DFT results

Formula; Symmetry; Case; Functional; Remark; Result; observed
Li2ZnSiS4; Pc; -; r²SCAN+rVV10; -; compression modulus 49 GPa; -
Sr16AlRh7Ta8O48; I4/m; -; r²SCANh; -; calculated bandgap energy 2.60 eV; -
Cs-K-Au compound Cs4K2Au; I4/mmm; (107) facet; r2SCAN meta-GGA; -; surface energy per unit area 0.08 J m-2; -
thallium dysprosium selenide Tl3DySe3; P2_1/m; -; r2SCAN meta-GGA; -; "ρ_calc 7.35 g/cm³; energy above the lowest-energy combination of other phases -3 meV atom⁻¹"; -
Co-Ru compound Co3Ru; Pm-3m; -; r2SCAN meta-GGA; -; atomic volume 11.9 Å^3/atom; -
CaMg8Cu4; I4/mmm; -; r2SCAN meta-GGA; -; compression modulus 55 GPa; -
MgAl2SiN4; Pmn2_1; -; G0W0@r²SCAN; -; "minimum vertical band gap from one-shot GW with spin-orbit coupling 6.56 eV; calculated Eg,dir − Eg (G0W0+SOC) 0.16 eV"; -
CsCl-type YAg; -; -; r2SCAN meta-GGA; -; atomic volume 23.8 Å^3/atom; volume = 23.52 Å³/atom (diffraction)
rubidium erbium zinc selenide RbErZnSe3; Cmcm; Fe replacing Er; r²SCAN+rVV10, against HSE06's band edges; 4f levels left out; "donor ionisation energy (EC − ED) 2.83 eV; acceptor transition level relative to the valence band maximum 1.32 eV; min(ET − EV, EC − ET) for the deepest defect level 1.32 eV"; -
Hg5Te4Se(11-20) surface; R3m; -; r2SCAN meta-GGA; -; surface energy per unit area 0.15 J m-2; -
copper magnesium aluminum oxide CuMg30AlO32; P4/mmm; neutral missing O atom; r2SCAN meta-GGA; -; total magnetic moment change ΔM upon vacancy formation 0.00 Bohr magnetons; -
Sr2B2O5; P21/c; -; r2SCAN meta-GGA; -; net spin moment 0.00 μ_B/atom; -
barium indium tungsten oxide Ba3In2WO9; P-3m1; -; HSE06 hybrid DFT; -; atomic volume 14.4 Å^3/atom; -
MgCd2Se3; Imm2; (010) surface; r2SCAN meta-GGA; -; ionization energy 6.29 eV; -
La2SbN; P4/nmm; -; r²SCAN+rVV10; -; net spin moment 0.00 μ_B/atom; -
Sr-Pd-In compound Sr2Pd4In3; Cmce; (021) facet; the study of adsorption in HSE06 (starting from r²SCAN's structures); -; "H adsorption energy (HSE06) -0.47 eV; S adsorption energy (HSE06) -2.074 eV; HSE06 adsorption energy difference ΔE_H* − ΔE_S* 1.61 eV"; -